Calculated properties

formula & symmetry & case & theory & remark & result & measured \\
\hline
SnIBr$_{2}$ & C2/m & -3% biaxial strain in the (001) plane, other dimensions held & GLLB-SC & - & calculated minimum vertical band gap 3.539 eV & - \\
gallium aluminum nitride (Ga$_{2}$AlN$_{3}$) & P3m1 & +1% biaxial strain in the (0001) plane & PET-OMat-S (machine-learned potential) & - & cell volume per atom 11.6 A^3/atom & - \\
hafnium zirconium oxide (HfZr$_{3}$O$_{8}$) & I-42m & +1.5% biaxial strain in the (100) plane, other dimensions held & DFT (PBEsol) & - & strong-absorption edge at α = 10 × 10⁴ cm⁻¹ 4.458 eV; optical reflectivity at a wavelength of 589 nm 17.53 %; refractive index at 589 nm 2.440; imaginary part of the refractive index at 589 nm 0.000; refractive index at 193 nm 2.777; imaginary part of the refractive index at 193 nm 1.120 & - \\
Co3CuAl2 & P3m1 & at 4.5 GPa & PBEsol+DMFT & - & maximum long-time d-shell magnetic moment in the paramagnetic phase 0.516 μB; highest instantaneous on-site magnetic moment of the d electrons 1.503 μB; effective mass enhancement 1.778 & - \\
intermetallic RuGa$_{2}$ & Fddd & +1% biaxial strain in the (001) plane & SevenNet-l3i5 (machine-learned potential) & - & E$_{strained}$ − E$_{unstrained}$ 2.164 meV atom⁻¹; avg. in-plane stress (+ = tension) 2.348 GPa & - \\
moissanite-6H (carborundum) & - & - & DFT (PBEsol) & - & cell volume per atom 10.3 A^3/atom & volume 10.36 Å³/atom (6-layer polytype, diffraction) \\
palladium aluminum germanide (Pd$_{7}$AlGe$_{2}$) & I4/mmm & - & r2SCAN meta-GGA & - & N(E) within ~0.2 eV of E$_{F}$ 0.285 states/eV per atom & - \\
Ti2WCN2 & I4mm & at 8 GPa & BLYP & - & N(E) within ~0.4 eV of E$_{F}$ 0.404 states/eV per atom & - \\
ZrAu4 & I4/m & - & EAM (force field) & - & stiffness matrix element C44 35.49 GPa; isotropic Poisson ratio (VRH) 0.442; longitudinal wave velocity of the polycrystalline aggregate 3.166 km/s; polycrystalline shear wave velocity 1.018 km/s; elastic-constant Debye temperature T$_{D}$ 129.8 K & - \\
intermetallic Ni$_{2}$CuAl & P4/mmm & - & mBEEF & - & N(E) within ~0.2 eV of E$_{F}$ 0.241 states/eV per atom; mean Fermi speed 4.825 10⁵ m/s & - \\
barium strontium zirconium oxide (BaSrZr$_{2}$O$_{6}$) & Imm2 & -1% uniaxial strain along [100] & rigid-ion Morse (force field) & - & E$_{strained}$ − E$_{unstrained}$ 1.041 meV atom⁻¹; uniaxial stress σ (positive in tension) -2.299 GPa & - \\
MgCu2SiS4 & Pmn21 & +1.5% biaxial strain in the (100) plane & HSE06 hybrid DFT & - & calculated minimum vertical band gap 3.022 eV; E$_{strained}$ − E$_{unstrained}$ 2.993 meV atom⁻¹; avg. in-plane stress (+ = tension) 1.745 GPa & unstrained MgCu2SiS4 (orthorhombic, Pmn21): band gap 3.2 eV \\
Al$_{8}$PAs$_{3}$Sb$_{4}$ & C2 & - & HSE06@PBE & - & calculated VBM–CBM gap 1.78 eV & - \\
V5Te4 & I4/m & - & HSE06 hybrid DFT & doubtful & net magnetic moment μ 1.00 μB/atom & - \\
CaMnO3 & Pm-3m & - & r2SCAN meta-GGA & not the ground state & maximum local spin moment 2.506 μB; N(E) within ~0.2 eV of E$_{F}$ 0.085 states/eV per atom; degree of spin polarisation around E$_{F}$ -51.92 % & CaMnO3 (perovskite, Pnma): ordered moment 2.7 μB (for Mn, 97% of Mn as Mn4+) \\
MgZn$_{3}$Se$_{3}$Te & P3m1 & - & DFT (PBEsol) & - & formation energy -0.71 eV atom⁻¹ & - \\